Computed values

Sn3FeCo2 (Cmmm, no. 65) / PBEsol (remark: not the ground state) / cell volume per atom 16.6 Å3/atom
YTi2S (R3m, no. 160) / SevenNet-l3i5 (machine-learned potential) / cell volume per atom 20.9 Å3/atom
RuS2 (Pnnm) / PBEsol / cell volume per atom 15.0 Å3/atom [measured: RuS2 (Pa-3): volume = 14.72 Å³/atom (diffraction)]
beta-beryllium oxide, +4.5% biaxial strain in the (110) plane / r2SCAN / cell volume per atom 7.6 Å3/atom [measured: unstrained BeO (P42/mnm): volume = 6.97 Å³/atom (diffraction)]
CrRbF6 (R-3, no. 148), -2.4% biaxial strain in the (0001) plane / r2SCAN / cell volume per atom 14.4 Å3/atom
Li2PtO3 (C2/m), +1.5% uniaxial strain along [100] / r2SCAN / cell volume per atom 9.3 Å3/atom
Y3LaC8 (Immm, no. 71) / HSE06 / cell volume per atom 14.6 Å3/atom
Ni2VSi2 (P4/mbm, no. 127) / SOGGA11 / cell volume per atom 12.5 Å3/atom
TiMn2Ga (Fm-3m) / LDA / cell volume per atom 12.2 Å3/atom
Al2In3NAs4 (Cm) / r2SCAN / cell volume per atom 23.0 Å3/atom
CdAg2SiSSe3 (Cm, no. 8), +2% biaxial strain in the (001) plane / LDA / cell volume per atom 23.7 Å3/atom
Li2KCsTe2 (P4mm, no. 99) / MACE-MPA-0 (machine-learned potential) / cell volume per atom 34.1 Å3/atom
ZnHg2MgSe4 (R3m, no. 160), +1.6% uniaxial strain along [0001] / r2SCAN / cell volume per atom 27.1 Å3/atom
Ga2SiSe (I-42d, no. 122) / PET-OMAD-S+D3(BJ) (machine-learned potential) / cell volume per atom 22.2 Å3/atom
MoMgN2 (P63/mmc, no. 194), +1.6% biaxial strain in the (11-20) plane / SCAN / cell volume per atom 9.8 Å3/atom [measured: unstrained MoMgN2 (P63/mmc): volume = 9.68 Å³/atom (298 K, diffraction)]
Au2AsPSe8 (P1, no. 1) / r²SCAN+rVV10+SOC / cell volume per atom 28.9 Å3/atom
TaPd (P4/nmm), +1.5% biaxial strain in the (001) plane / HISS / cell volume per atom 16.5 Å3/atom
CuLiAuPSe4 (I-4, no. 82) / PBEsol / cell volume per atom 21.7 Å3/atom
SnZr2S2Se4 (P3m1, no. 156) / rev-vdW-DF2 / cell volume per atom 24.8 Å3/atom
Pt2Zr3Hf (P4mm, no. 99) / r2SCAN / cell volume per atom 19.8 Å3/atom
InCoIrHf (Imm2, no. 44) / r2SCAN / cell volume per atom 16.3 Å3/atom
CuTa2 (Fmmm, no. 69) / r2SCAN / cell volume per atom 15.9 Å3/atom
AgZr2As4 (P-4m2, no. 115) / OFR2 / cell volume per atom 19.5 Å3/atom
TaGaSeCl4 (C2) / vdW-DF2 / cell volume per atom 29.8 Å3/atom